DFT results

Cd2ZnSe3 (space group Imm2)
functional: DFT-HSE06
calculated direct gap E_g^dir: 1.65 eV
calculated E_g^SOC: 1.53 eV
D_calc: 5.42 g/cm³
energy relative to the most stable decomposition products: 8 meV atom⁻¹
measured: Cd2ZnSe3 (alloy, P63mc): band gap 1.99 eV (295 K, photoluminescence)

Ba12SrO6(O2)7 (space group I4mm)
functional: DFT-HSE06
calculated direct gap E_g^dir: 3.07 eV
calculated E_g^SOC: 2.66 eV

CuHf2N3 (space group R-3m)
functional: DFT-HSE06
calculated direct gap E_g^dir: 2.69 eV
calculated E_g^SOC: 2.41 eV
D_calc: 9.90 g/cm³
energy relative to the most stable decomposition products: 20 meV atom⁻¹

AlIrI2Br4 (space group P-1)
functional: DFT-HSE06
calculated direct gap E_g^dir: 2.75 eV
calculated E_g^SOC: 2.60 eV

HfNbO4 (space group P-1)
functional: SCAN
calculated direct gap E_g^dir: 0.70 eV

ZnNi3O4 (space group I4/mmm)
functional: DFT-HSE06
calculated direct gap E_g^dir: 3.84 eV
D_calc: 6.85 g/cm³
energy relative to the most stable decomposition products: 36 meV atom⁻¹

Ac2MgGeO6 (space group C2/m)
functional: DFT-HSE06
calculated direct gap E_g^dir: 5.75 eV
calculated E_g^SOC: 5.62 eV
D_calc: 8.82 g/cm³
energy relative to the most stable decomposition products: -1 meV atom⁻¹

PdPtS2 (space group P42/m)
functional: DFT-HSE06
calculated direct gap E_g^dir: 0.98 eV